LiNbO2 [P63/mmc] (+1.5% uniaxial strain along [1-100]) was studied in HSE06 hybrid DFT, where its length of lattice vector a equals 2.919 Å, its lattice parameter c equals 10.40 Å, its mass density equals 5.761 g/cm³, its avg. NN distance r_NN equals 2.109 Å, its smallest first-neighbour distance of niobium equals 2.120 Å and its first-shell Nb bond distance (max.) equals 2.138 Å. In the lab, unstrained LiNbO2 (P63/mmc) shows a = 2.921, c = 10.459 Å (diffraction). Within r2SCAN meta-GGA, In3S4 [C2/m] is found to have an average volume per atom of 22.8 Å^3/atom. Experimentally, In3S4 (Fd-3m) has a volume of 22.02 Å³/atom (diffraction).